Compound  Theory  Volume at 300 K with vibrations by r2SCAN+U [Å³ per atom]  lab value
perovskite CaMoO3  r2SCAN+U, at 300 K with vibrations  12.12  volume 11.84 Å³/atom (diffraction)